Simulation summary

1. Mn2NbV3(PO4)6 (P1): HSE06 largest unsigned sphere-projected magnetic moment among manganese sites 4.34 μB, largest unsigned sphere-projected magnetic moment among vanadium sites 1.53 μB
2. LiPbTiF6 (Cc): HSE06 largest unsigned sphere-projected magnetic moment among titanium sites 0.71 μB
3. YVF6 (Fm-3m): HSE06 largest unsigned sphere-projected magnetic moment among vanadium sites 1.55 μB
4. olivine LiFePO4: HSE06 largest unsigned sphere-projected magnetic moment among iron sites 3.50 μB [experiment: ordered moment 3.93 μB (olivine, single crystal, for Fe, 10 K, single-crystal neutron diffraction)]
5. Sr2CoO2Cl2 (I4/mmm): HSE06 largest unsigned sphere-projected magnetic moment among cobalt sites 2.52 μB
6. K2Mn3Br8 (C2/m): HSE06 largest unsigned sphere-projected magnetic moment among manganese sites 4.56 μB
7. KCaMnCl5 (C2/c): HSE06 largest unsigned sphere-projected magnetic moment among manganese sites 4.35 μB
8. Ge2VF8 (P-1): HSE06 largest unsigned sphere-projected magnetic moment among vanadium sites 0.77 μB